Crystal, Space group, Functional, Remark, Result, measured
AlB2P3, No. 156, r2SCAN meta-GGA, -, density ρ 2.711 g/cc; average nearest-neighbor distance 2.029 Å; lattice parameter a 3.409 Å; unit-cell parameter c 8.613 Å; mean distance between the P site and its first-shell neighbors 2.093 Å, -
Ru5Nb, No. 189, r2SCAN meta-GGA, -, density ρ 11.66 g/cc; average nearest-neighbor distance 2.679 Å; lattice parameter a 4.760 Å; unit-cell parameter c 4.341 Å; Nb-site bond length averaged over the 12 nearest neighbours 2.739 Å, -
InLu7O12, No. 6, r2SCAN meta-GGA, -, density ρ 10.62 g/cc; average nearest-neighbor distance 2.206 Å; lattice parameter a 5.840 Å; b-axis length 3.221 Å; unit-cell parameter c 12.73 Å; conventional-cell β 90.70 °, -
AlTaZr4, No. 38, r2SCAN meta-GGA, -, density ρ 7.594 g/cc; average nearest-neighbor distance 3.032 Å; lattice parameter a 4.331 Å; b-axis length 4.326 Å; unit-cell parameter c 13.37 Å; mean nearest-neighbour (NN) distance of tantalum for a coordination number of 8 3.040 Å, -
HfTiNi3W, R3m, r2SCAN meta-GGA, -, density ρ 11.49 g/cc; average nearest-neighbor distance 2.577 Å; lattice parameter a 4.926 Å; unit-cell parameter c 12.09 Å; mean nearest-neighbour (NN) distance of nickel for a coordination number of 6 2.464 Å; mean nearest-neighbour (NN) distance of tungsten for a coordination number of 6 2.466 Å, -
CuAu-I-type PdMn, -, r2SCAN meta-GGA, not the ground state, density ρ 8.914 g/cc; average nearest-neighbor distance 2.698 Å; lattice parameter a 3.015 Å; unit-cell parameter c 3.306 Å; Mn-site bond length averaged over the 12 nearest neighbours 2.804 Å, "a = 2.877, c = 3.585 Å (diffraction)"
InAu2ZnGa, P3m1, GGA-PBEsol, -, density ρ 10.91 g/cc; average nearest-neighbor distance 2.637 Å; lattice parameter a 4.303 Å; unit-cell parameter c 6.111 Å; In-site bond length averaged over the 6 nearest neighbours 2.839 Å, -
GePtO4, No. 65, r2SCAN meta-GGA, -, density ρ 9.013 g/cc; average nearest-neighbor distance 1.912 Å; lattice parameter a 6.339 Å; b-axis length 6.350 Å; unit-cell parameter c 3.037 Å; Ge-site bond length averaged over the 6 nearest neighbours 1.906 Å, -